Simulation summary

At the r²SCAN+D3(BJ) level, B4 MgSe(10-10) (t_film = 18.3 Å) shows an ionization energy of 6.51 eV.

According to r²SCAN, the (110) surface of chalcopyrite CdSnAs2 [I-42d] (8.7 Å film) has an ionization energy of 5.17 eV.

At the GGA-PBE level, a two-dimensional structure of MoW2S5Se (remark: doubtful) shows an ionization energy of 5.83 eV.

According to PW91, a two-dimensional structure of 3R-MoSe2 (3 layers thick) (remark: doubtful) has an ionization energy of 4.90 eV.

Measurements on SnCaO3 (Pnma) find an ionisation energy of 8.207 eV (film, 17 nm, in situ UPS). At the GGA-PBEsol level, ilmenite-type SnCaO3(0001) (t_film = 15.2 Å) shows an ionization energy of 4.37 eV.

According to r²SCAN, InBNSb(11-20) [P3m1, no. 156] (t_film = 3.6 Å) has an ionization energy of 4.65 eV.

At the PBEsol+D3(BJ) level, Al2Ga3P2As3(100) [Imm2, no. 44] (t_film = 4.0 Å) shows an ionization energy of 5.59 eV.

At the DFT-LDA level, ordered ZnSe0.8Te0.2(100) [I-4m2, no. 119] (t_film = 4.1 Å) shows an ionization energy of 5.58 eV.